DFT results

We ran PET-OMat-S (machine-learned potential) on AgPtSr2As2 (space group P-6m2, no. 187) and found that its elastic tensor component C44 is 23.34 GPa.

We ran GGA-PBE on Ga3AlAs2Sb2 (space group P3m1) (remark: doubtful) and found that its elastic tensor component C44 is 26.34 GPa, its Voigt-Reuss-Hill Poisson ratio ν_VRH is 0.250, its hardness (Vickers, empirical estimate) is 4.824 GPa, its longitudinal wave velocity of the polycrystalline aggregate is 4.427 km/s, its v_t (polycrystal) is 2.556 km/s and its Debye temperature from elastic constants is 282.6 K.

When α-AlLiO2 is calculated with GGA-PBE, the elastic tensor component C44 is 57.65 GPa.

When TaZrB2 (space group R-3m, no. 166) is calculated with PET-MAD-S 1.6 (machine-learned potential), the elastic tensor component C44 is 143.1 GPa, the Voigt-Reuss-Hill Poisson ratio ν_VRH is 0.223, the longitudinal wave velocity of the polycrystalline aggregate is 6.073 km/s, the v_t (polycrystal) is 3.625 km/s and the Debye temperature from elastic constants is 502.4 K.

When In4AsP2Sb (space group I-42m) is calculated with GGA-PBEsol (remark: doubtful), the elastic tensor component C44 is 34.63 GPa, the Voigt-Reuss-Hill Poisson ratio ν_VRH is 0.302, the hardness (Vickers, empirical estimate) is 3.891 GPa, the longitudinal wave velocity of the polycrystalline aggregate is 4.148 km/s, the v_t (polycrystal) is 2.210 km/s and the Debye temperature from elastic constants is 241.4 K.

We ran PET-OMat-S (machine-learned potential) on Zr3Si3N8 (space group R-3m) and found that its elastic tensor component C44 is 49.79 GPa, its ω_max(Γ) of the simulation cell is 856.0 cm^-1, its Voigt-Reuss-Hill Poisson ratio ν_VRH is 0.371, its longitudinal wave velocity of the polycrystalline aggregate is 7.592 km/s, its v_t (polycrystal) is 3.440 km/s and its Debye temperature from elastic constants is 517.4 K.

When Ga3BP4 (space group R3m, no. 160) is calculated with PET-OMAD-S (machine-learned potential), the elastic tensor component C44 is 48.58 GPa.

When YB2C2 (space group P4/mbm, no. 127) is calculated with PET-MAD-S 1.6 (machine-learned potential), the elastic tensor component C44 is 73.65 GPa, the Voigt-Reuss-Hill Poisson ratio ν_VRH is 0.255, the longitudinal wave velocity of the polycrystalline aggregate is 8.579 km/s, the v_t (polycrystal) is 4.919 km/s and the Debye temperature from elastic constants is 745.6 K. Experimentally, it has a Debye temperature of 680 K (polycrystal, calorimetric, T^3 term of the heat capacity).